Task: estimate the HSE06 result for Zn2SSe (P3m1) (+3% biaxial strain in the (0001) plane, other dimensions held).
Answer: calculated smallest direct gap 2.251 eV

Q: What does PBEsol give for a sheet of BAs?
A: The electron affinity χ is 4.22 eV.

Task: estimate the revPBE result for InBAl2Sb4 (Pmm2).
Answer: volume per atom 29.0 Å³ per atom

Task: estimate the r2SCAN result for trigonal Bi₈Se₃Te (#156).
Answer: near-Fermi-level density of states (DOS, window half-width ≈ 0.4 eV) 0.463 states/eV per atom

Task: estimate the LDA result for MgZnO2 (Cm) (remark: doubtful: it includes the strain energy of another functional's geometry).
Answer: E_form -2.31 eV per atom

Q: What does PBEsol give for trigonal In₃P₂Sb (#156)?
A: The lowest optical phonon frequency at Γ (imaginary shown as negative) is 32.55 cm⁻¹.

Task: estimate the PET-OMat-S (machine-learned potential) result for hexagonal SrPtSb (#187) (+0.75% (0001) biaxial strain) (remark: without LO-TO splitting).
Answer: ω_max(Γ) 167 cm⁻¹

Q: What does rigid-ion Morse (force field) give for monoclinic GeSi₂O₆ (#5) ([100] axis strained by +3%, remaining dimensions unchanged) (remark: without LO-TO splitting)?
A: The ω_max(Γ) is 1047 cm⁻¹.

Q: What does PET-MAD-S 1.6 (machine-learned potential) give for KSn3P3 (Pnma) (remark: without LO-TO splitting)?
A: The ω_max(Γ) is 335 cm⁻¹.

Task: estimate the PET-MAD-S 1.6+D3(BJ) (machine-learned potential) result for BaSrHf2O6 (P4/mmm) (-1.5% biaxial strain in the (001) plane).
Answer: E_strain 8.490 meV/atom and average of the two in-plane principal stresses (tension taken as positive) -6.604 GPa

Task: estimate the PBE result for tetragonal Y₄Ga₃AlN₈ (#81).
Answer: calculated band gap E_g 1.93 eV

Task: estimate the PBEsol result for ZrN (P63/mmc) (-1.5% biaxial strain in the (11-20) plane, other dimensions held).
Answer: near-Fermi-level density of states (DOS, window half-width ≈ 0.2 eV) 0.248 states/eV per atom, E_strain 11.50 meV/atom and average of the two in-plane principal stresses (tension taken as positive) -10.54 GPa

Q: What does PBE+D3(BJ) give for rhombohedral ScGaSe₂Te (#160) (remark: without LO-TO splitting)?
A: The ω_max(Γ) is 268 cm⁻¹.

Task: estimate the PBEsol result for rhombohedral thallium bismuth disulfide (#166) ([112̄0] axis strained uniaxially by -1.2%).
Answer: mean transverse strain ε_trans 0.394 %

Task: estimate the Stillinger-Weber (force field) result for wurtzite CdSe (P63mc).
Answer: elastic stiffness coefficient c44 28.93 GPa, Poisson's ratio (Voigt–Reuss–Hill average) 0.255, speed of sound (longitudinal, polycrystalline) 4.074 km/s, isotropic aggregate V_S 2.335 km/s and Debye temperature (elastic) 255.3 K
In experiments on CdSe (P63mc), the C44 is 13.17 GPa (single crystal, 298 K), the Poisson's ratio is 0.37, the longitudinal speed of sound is 3.57 km/s (single crystal, low temperature, resonant Brillouin scattering), the transverse speed of sound is 1.622 km/s (polycrystal, 295 K, ultrasonic pulse-echo) and the Debye temperature is 181 K.

Q: What does RPBE give for tetragonal Hg₄SSeTe₂ (#123)?
A: The near-Fermi-level density of states (DOS, window half-width ≈ 0.2 eV) is 0.546 states/eV per atom.

Task: estimate the rVV10 result for monoclinic nickelous iodide (#12).
Answer: net spin moment 0.00 μB/atom

Q: What does r2SCAN give for cubic Ir₃Pd (#221) (with the lattice vectors of Ni₃Pd)?
A: The B_0 is 808 GPa.

Task: estimate the LDA result for monoclinic HfTi₃O₈ (#10).
Answer: volume per atom 10.6 Å³ per atom

Task: estimate the GFN1-xTB (tight binding) result for Co2Ni2GeSi3 (Pm).
Answer: lowest optical phonon frequency at Γ (imaginary shown as negative) 103.5 cm⁻¹

Task: estimate the PW91 result for MnRh2O4 (Fd-3m) (+2.4% biaxial strain in the (001) plane).
Answer: net spin moment 0.00 μB/atom

Q: What does PET-OMat-S (machine-learned potential) give for beta-moly disilicide (+3% biaxial (0001) strain at constant perpendicular cell length) (remark: without LO-TO splitting)?
A: The ω_max(Γ) is 390 cm⁻¹.
In the lab, unstrained MoSi2 (I4/mmm) shows a highest zone-centre phonon of 440 cm⁻¹ (Raman scattering).

Task: estimate the LDA result for trigonal Ge₂Ga₂Se₅ (#164).
Answer: volume per atom 20.7 Å³ per atom

Task: estimate the SevenNet-0 (machine-learned potential) result for Ta2AsP (P-6m2) (+3% uniaxial strain along [11-20]).
Answer: E_strain 6.513 meV/atom and axial stress under uniaxial loading (tensile positive) 4.153 GPa

Task: estimate the PET-MAD-S 1.6 (machine-learned potential) result for rhombohedral HfWCSi (#160).
Answer: lowest optical phonon frequency at Γ (imaginary shown as negative) 120.9 cm⁻¹

Task: estimate the PBE result for Ga2InN3 (Immm) (remark: without LO-TO splitting).
Answer: ω_max(Γ) 549 cm⁻¹

Task: estimate the PET-MAD-S 1.6 (machine-learned potential) result for NaCl-type copper monoxide (P = 16 GPa) (remark: without LO-TO splitting).
Answer: ω_max(Γ) 438 cm⁻¹
Experimentally, CuO (monoclinic tenorite, C2/c) at ambient pressure has a highest zone-centre phonon of 633.5 cm⁻¹ (powder, in situ Raman).

Q: What does LDA give for monoclinic Ge₄S₃Se₅ (#5) (+2% biaxial (001) strain at constant perpendicular cell length) (remark: doubtful)?
A: The harmonic mean of the directional hole effective masses is 1.668 m0.

Task: estimate the r2SCAN result for a sheet of InTe.
Answer: ionization energy 5.67 eV

Q: What does Tersoff (force field) give for 4H-SiC (P63mc) (-1.6% uniaxial strain along [0001])?
A: The lowest optical phonon frequency at Γ (imaginary shown as negative) is 212.9 cm⁻¹.

Task: estimate the PBE result for rhombohedral InGa₃O₆ (#146).
Answer: E_form -1.71 eV per atom

Q: What does LDA give for a sheet of GaTe?
A: The ionization energy is 5.52 eV.